DFT results

crystal	symmetry	functional	remark	result	measured
intermetallic Rh2PtAl	P4/mmm	PBEsol+DMFT	-	computed energy gap 0.00 eV	-
α′-Ag3In	Pm-3m	hybrid DFT (HSE06)	-	cell volume per atom 18.7 Å^3/atom	volume = 17.79 Å³/atom (diffraction)
Ba3NAs	P6_3/mmc	HISS	doubtful: the cell is unstable against strain in DFT	c11 69.02 GPa; c12 15.75 GPa; c13 9.17 GPa; c33 85.81 GPa; c44 -10.25 GPa	-
strontium zirconium titanium oxide Sr2ZrTiO6	C2/m	MACE-MPA-0+D3(BJ) (machine-learned potential)	-	B_0 165 GPa	-